Simulation summary

Task: estimate the MACE-MPA-0 (machine-learned potential) result for cubic CaO₈Rh₄Zn (F4̄3m) (remark: without LO-TO splitting).
Answer: highest-frequency Γ mode without LO–TO splitting 572 cm⁻¹

Task: estimate the PBE result for HfSe2 (P21/c) (remark: without LO-TO splitting).
Answer: highest-frequency Γ mode without LO–TO splitting 236 cm⁻¹

Q: What does LDA give for rhombohedral AsBrZn₂ (R3m) (uniaxially strained by +1.5% along [112̄0]) (remark: without LO-TO splitting)?
A: The highest-frequency Γ mode without LO–TO splitting is 277 cm⁻¹.

Task: estimate the PBEsol result for tetragonal AsKPb (P4₂/mmc) (remark: without LO-TO splitting).
Answer: highest-frequency Γ mode without LO–TO splitting 302 cm⁻¹

Task: estimate the SevenNet-0 (machine-learned potential) result for Gd3TiC (Pm-3m) (remark: without LO-TO splitting).
Answer: highest-frequency Γ mode without LO–TO splitting 347 cm⁻¹

Q: What does rev-vdW-DF2 give for wurtzite Si₀.₅Ge₀.₅ (P6₃mc) (remark: without LO-TO splitting)?
A: The highest-frequency Γ mode without LO–TO splitting is 396 cm⁻¹.
In the lab, Si0.5Ge0.5 (diamond-type random alloy, Fd-3m) shows a highest zone-centre phonon of 490 cm⁻¹ (film, 300 K, Raman scattering).

Task: estimate the PBEsol result for orthorhombic GaInNSb (Pmm2) (remark: without LO-TO splitting).
Answer: highest-frequency Γ mode without LO–TO splitting 555 cm⁻¹

Task: estimate the PBE result for orthorhombic ordered Ge₀.₃₇₅Si₀.₆₂₅ (Cmm2) (P = 4 GPa) (remark: without LO-TO splitting).
Answer: highest-frequency Γ mode without LO–TO splitting 499 cm⁻¹

Task: estimate the PET-OMat-S (machine-learned potential) result for a sheet of SnSe (+1% biaxial strain in its plane) (remark: without LO-TO splitting).
Answer: highest-frequency Γ mode without LO–TO splitting 196 cm⁻¹

Task: estimate the SevenNet-0 (machine-learned potential) result for trigonal NbPS₆Sr (P312) (remark: without LO-TO splitting).
Answer: highest-frequency Γ mode without LO–TO splitting 356 cm⁻¹

Q: What does PET-OMAD-S (machine-learned potential) give for an ultrathin sheet of molybdenum diselenide (both in-plane lattice constants changed by +3%) (remark: without LO-TO splitting)?
A: The highest-frequency Γ mode without LO–TO splitting is 342 cm⁻¹.

Q: What does SevenNet-0 (machine-learned potential) give for orthorhombic OTaTe (Cmmm) (remark: doubtful: it relaxed to a cell whose proportions differ from the given one's by over 8%; without LO-TO splitting)?
A: The highest-frequency Γ mode without LO–TO splitting is 489 cm⁻¹.

Task: estimate the PBEsol result for rhombohedral Cl₄CsLa (R3̄m) (P = 4.5 GPa) (remark: without LO-TO splitting).
Answer: highest-frequency Γ mode without LO–TO splitting 271 cm⁻¹

Q: What does PBE+D4 give for RbCdF3 (Pm-3m) (on the lattice of CsCdF3) (remark: without LO-TO splitting)?
A: The highest-frequency Γ mode without LO–TO splitting is 362 cm⁻¹.

Task: estimate the MACE-MPA-0 (machine-learned potential) result for cubic scandium mononitride (remark: without LO-TO splitting).
Answer: highest-frequency Γ mode without LO–TO splitting 288 cm⁻¹
When ScN (Fm-3m) is measured, the highest zone-centre phonon is 340.7 cm⁻¹ (film, spectroscopic ellipsometry).

Task: estimate the LDA result for ThCr2Si2-type As₂LaPd₂ (under biaxial strain of +2% in the (001) plane, other dimensions fixed) (remark: without LO-TO splitting).
Answer: highest-frequency Γ mode without LO–TO splitting 225 cm⁻¹

Q: What does PET-MAD-S 1.6+D3(BJ) (machine-learned potential) give for rock-salt AgBr (Fm-3m) (+1% biaxial strain in the (111) plane, other dimensions held) (remark: without LO-TO splitting)?
A: The highest-frequency Γ mode without LO–TO splitting is 80 cm⁻¹.
Experiment gives unstrained AgBr (Fm-3m) a highest zone-centre phonon of 79 cm⁻¹ (290 K, far-infrared reflection).

Q: What does PBE give for an ultrathin sheet of zinc dichloride (both in-plane lattice constants changed by -1%) (remark: without LO-TO splitting)?
A: The highest-frequency Γ mode without LO–TO splitting is 276 cm⁻¹.

Q: What does PBEsol give for cubic ordered Ba₀.₅Sr₀.₅TiO₃ (Fm3̄m) (remark: without LO-TO splitting)?
A: The highest-frequency Γ mode without LO–TO splitting is 781 cm⁻¹.

Task: estimate the GFN1-xTB (tight binding) result for a sheet of WS2 (+2% biaxial strain in its plane) (remark: without LO-TO splitting).
Answer: highest-frequency Γ mode without LO–TO splitting 436 cm⁻¹

Task: estimate the PET-OMat-S (machine-learned potential) result for MgAu3 (P63/mmc) (remark: without LO-TO splitting).
Answer: highest-frequency Γ mode without LO–TO splitting 204 cm⁻¹

Task: estimate the MACE-MPA-0+D3(BJ) (machine-learned potential) result for monoclinic CO₆Si₂ (C2) (remark: without LO-TO splitting).
Answer: highest-frequency Γ mode without LO–TO splitting 1150 cm⁻¹

Q: What does GFN1-xTB (tight binding) give for CaF2-type nickel disilicide (uniaxially strained by -1.5% along [110]) (remark: without LO-TO splitting)?
A: The highest-frequency Γ mode without LO–TO splitting is 216 cm⁻¹.

Q: What does SevenNet-l3i5 (machine-learned potential) give for rhombohedral HgNi₆Sn (R3̄m) (remark: without LO-TO splitting)?
A: The highest-frequency Γ mode without LO–TO splitting is 224 cm⁻¹.